Computed values

PtSe₄Te (C2/m) by r2SCAN+rVV10 -> volume 24.7 Å³/atom
alpha-silver gallium oxide (R3̄m) by r²SCAN -> volume 12.0 Å³/atom; vs measured: AgGaO2 (Pna21): volume = 13.59 Å³/atom (293 K, diffraction)
Pd₀.₅Ir₀.₅Ge (Pnma), random solid solution by r²SCAN -> volume 15.8 Å³/atom
Ba3SiO (C2/m) by r2SCAN+rVV10 -> volume 36.0 Å³/atom
HfAl4C4 (P-3m1) by r²SCAN -> volume 11.7 Å³/atom
Ti0.5Hf0.5B2 (P6/mmm), random alloy by r²SCAN -> volume 9.2 Å³/atom
CaF₆LiTm (P4₂nm) by r²SCAN -> volume 13.9 Å³/atom
Y1.875Sb0.125O3 (Ia-3), random alloy by r²SCAN -> volume 15.0 Å³/atom
Cd3BeO4 (Pmn21) by r²SCAN -> volume 13.2 Å³/atom
Au₀.₂₅Cu₁.₇₅O (Pn3̄m), random solid solution by r²SCAN -> volume 13.3 Å³/atom
Ba₃V₀.₅Nb₁.₅O₈ (R3̄m), random solid solution by r²SCAN -> volume 17.0 Å³/atom
FeNi₂Se₆ (C2/m) by r2SCAN+rVV10 -> volume 18.5 Å³/atom
allabogdanite (diiron phosphide) by r²SCAN -> volume 11.1 Å³/atom; vs measured: Fe2P (P-62m): volume = 11.42 Å³/atom (85 K, diffraction)
beta-stannous pyrophosphate by r²SCAN -> volume 15.7 Å³/atom; vs measured: volume = 15.01 Å³/atom (93 K, diffraction)
Pt₃In₀.₅Zn₀.₅ (Pm3̄m), random solid solution by r²SCAN -> volume 15.5 Å³/atom
ClCoTe (C2/m) by r2SCAN+rVV10 -> volume 21.4 Å³/atom